Simulation summary

When trigonal In3P2Sb [P3m1, #156] is calculated with DFT (PBEsol) (remark: without LO-TO splitting), the top zone-centre optical mode is 311 cm^-1. When In3P2Sb (alloy, F-43m) is measured, the highest zone-centre phonon is 295 cm⁻¹ (film, room-temperature Raman scattering).